| Crystal | Space group | Case | Method | Remark | Result | measured |
|---|---|---|---|---|---|---|
| Mn6In2N | P4/mmm | - | PET-OMat-S (machine-learned potential) | - | shear modulus (Hill average) 45.15 GPa; Young's modulus (Hill average) 102.1 GPa; elastic constant C11 89.61 GPa; elastic constant C12 30.92 GPa; elastic constant C13 23.14 GPa; elastic constant C33 82.91 GPa | - |
| hexagonal-diamond Ge | P63/mmc | - | CHGNet 0.3.0 (machine-learned potential) | - | shear modulus (Hill average) 3.68 GPa; Young's modulus (Hill average) 10.77 GPa; elastic constant C11 57.63 GPa; elastic constant C12 52.42 GPa; elastic constant C13 48.15 GPa; elastic constant C33 57.38 GPa | Ge (Fd-3m): shear modulus = 54.8 GPa, Young's modulus = 128 GPa |
| Li2LaNi | Cmcm | - | PET-OMat-S (machine-learned potential) | doubtful: it relaxed to a cell whose proportions differ from the given one's by over 8% | shear modulus (Hill average) 15.02 GPa; Young's modulus (Hill average) 39.22 GPa; Poisson's ratio (Hill average) 0.306; longitudinal speed of sound in a polycrystal 3.527 km/s; transverse speed of sound in a polycrystal 1.866 km/s; elastic Debye temperature 227.4 K | - |
| Pt7Co | Fm-3m | - | HSE06 | doubtful | shear modulus (Hill average) 100.1 GPa; Young's modulus (Hill average) 265.7 GPa; elastic constant C11 349.5 GPa; elastic constant C12 208.6 GPa; elastic constant C44 126.7 GPa; Poisson's ratio (Hill average) 0.327 | - |
| Ir4Zn3Si | I4/mmm | - | PET-MAD-S 1.6 (machine-learned potential) | - | shear modulus (Hill average) 104.4 GPa; Young's modulus (Hill average) 271.4 GPa; elastic constant C11 376.8 GPa; elastic constant C12 157.5 GPa; elastic constant C13 155.5 GPa; elastic constant C33 340.0 GPa | - |
| Sn2HfO4 | P4_2/mbc | - | MACE-MPA-0 (machine-learned potential) | - | shear modulus (Hill average) 17.06 GPa; Young's modulus (Hill average) 46.39 GPa; elastic constant C11 60.28 GPa; elastic constant C12 55.89 GPa; elastic constant C13 32.31 GPa; elastic constant C33 149.8 GPa | - |
| Y4PdGa3 | Imm2 | - | SevenNet-l3i5 (machine-learned potential) | - | shear modulus (Hill average) 19.22 GPa; Young's modulus (Hill average) 52.79 GPa; Poisson's ratio (Hill average) 0.373; longitudinal speed of sound in a polycrystal 4.035 km/s; transverse speed of sound in a polycrystal 1.815 km/s; elastic Debye temperature 211.7 K | - |
| MgZnSe2 | P-6m2 | - | PBEsol+D3(BJ) | - | shear modulus (Hill average) 16.47 GPa; Young's modulus (Hill average) 45.40 GPa; elastic constant C11 89.45 GPa; elastic constant C12 74.31 GPa; elastic constant C13 36.33 GPa; elastic constant C33 92.13 GPa | - |
| RhCd3Cu4 | I4/mmm | - | MACE-MPA-0 (machine-learned potential) | - | shear modulus (Hill average) 33.74 GPa; Young's modulus (Hill average) 91.49 GPa; elastic constant C11 144.4 GPa; elastic constant C12 69.97 GPa; elastic constant C13 100.8 GPa; elastic constant C33 121.6 GPa | - |
| K5CuO2Te | P4/mmm | - | PBEsol | - | shear modulus (Hill average) 11.31 GPa; Young's modulus (Hill average) 29.44 GPa; elastic constant C11 45.63 GPa; elastic constant C12 9.12 GPa; elastic constant C13 15.74 GPa | - |
| SrMgSn2O6 | R3 | - | MACE-MPA-0 (machine-learned potential) | - | shear modulus (Hill average) 56.07 GPa; Young's modulus (Hill average) 144.9 GPa; elastic constant C11 246.5 GPa; elastic constant C12 111.1 GPa; elastic constant C13 56.69 GPa; elastic constant C33 153.0 GPa | - |
| CdBi2S4 | C2/m | - | MACE-MPA-0 (machine-learned potential) | - | shear modulus (Hill average) 10.62 GPa; Young's modulus (Hill average) 28.26 GPa; Poisson's ratio (Hill average) 0.330; longitudinal speed of sound in a polycrystal 2.615 km/s; transverse speed of sound in a polycrystal 1.317 km/s; elastic Debye temperature 149.4 K | - |
| Hg2Mn3Se4Te | Imm2 | - | MACE-MPA-0 (machine-learned potential) | - | shear modulus (Hill average) 13.33 GPa; Young's modulus (Hill average) 36.00 GPa; Poisson's ratio (Hill average) 0.350; longitudinal speed of sound in a polycrystal 3.186 km/s; transverse speed of sound in a polycrystal 1.530 km/s; elastic Debye temperature 165.9 K | - |
| Sn2LaPt | Cmcm | - | PET-MAD-S 1.6 (machine-learned potential) | - | shear modulus (Hill average) 19.10 GPa; Young's modulus (Hill average) 52.46 GPa; Poisson's ratio (Hill average) 0.373; longitudinal speed of sound in a polycrystal 3.114 km/s; transverse speed of sound in a polycrystal 1.400 km/s; elastic Debye temperature 162.2 K | - |
| silver bifluoride | P6_3/mmc | - | Hartree-Fock | - | shear modulus (Hill average) 6.40 GPa; Young's modulus (Hill average) 17.86 GPa; elastic constant C11 34.84 GPa; elastic constant C12 20.74 GPa; elastic constant C13 23.77 GPa | - |
| Zr2SnS2Se4 | P3m1 | - | rVV10 | - | shear modulus (Hill average) 20.15 GPa; Young's modulus (Hill average) 50.86 GPa; elastic constant C11 110.3 GPa; elastic constant C12 26.48 GPa; elastic constant C13 12.51 GPa | - |
| Ga2B5As2Sb5 | R3m | - | PET-OMat-S (machine-learned potential) | - | shear modulus (Hill average) 39.86 GPa; Young's modulus (Hill average) 102.5 GPa; elastic constant C11 131.5 GPa; elastic constant C12 37.00 GPa; elastic constant C13 61.20 GPa; elastic constant C33 144.5 GPa | - |
| CoI3 | C2/m | - | rev-vdW-DF2 | - | shear modulus (Hill average) 12.58 GPa; Young's modulus (Hill average) 31.41 GPa; Poisson's ratio (Hill average) 0.248 | - |
| ZrTiNi2Si2 | P-4m2 | - | PBEsol | - | shear modulus (Hill average) 92.58 GPa; Young's modulus (Hill average) 233.7 GPa; elastic constant C11 292.1 GPa; elastic constant C12 97.05 GPa; elastic constant C13 102.3 GPa | - |
| AlSCl | R3m | - | r2SCAN+D3(BJ) | - | shear modulus (Hill average) 16.87 GPa; Young's modulus (Hill average) 42.50 GPa; elastic constant C11 98.70 GPa; elastic constant C12 27.75 GPa; elastic constant C13 7.28 GPa | - |
| LuSbO4 | I4_1/amd | in the LuVO4 lattice | r2SCAN | - | shear modulus (Hill average) 49.73 GPa; Young's modulus (Hill average) 138.9 GPa; elastic constant C11 352.4 GPa; elastic constant C12 106.7 GPa; elastic constant C13 171.0 GPa; elastic constant C33 454.4 GPa | - |
| barium hexafluorosilicate | Fm-3m | - | PBEsol | - | shear modulus (Hill average) 17.23 GPa; Young's modulus (Hill average) 46.25 GPa; elastic constant C11 122.0 GPa; elastic constant C12 12.21 GPa; elastic constant C44 5.80 GPa | - |
| α-lithium oxide | - | - | PBEsol | - | shear modulus (Hill average) 71.47 GPa; Young's modulus (Hill average) 166.8 GPa; elastic constant C11 210.2 GPa; elastic constant C12 20.22 GPa; elastic constant C44 59.00 GPa | Young's modulus = 140 GPa (ceramic), C11 = 216 GPa, C12 = 21.5 GPa (300 K, inelastic neutron scattering), C44 = 59 GPa (300 K, inelastic neutron scattering) |
| Pb2NbIrO6 | Fm-3m | - | SevenNet-l3i5 (machine-learned potential) | - | shear modulus (Hill average) 63.60 GPa; Young's modulus (Hill average) 172.6 GPa; elastic constant C11 331.1 GPa; elastic constant C12 134.8 GPa; elastic constant C44 47.24 GPa; Poisson's ratio (Hill average) 0.356 | - |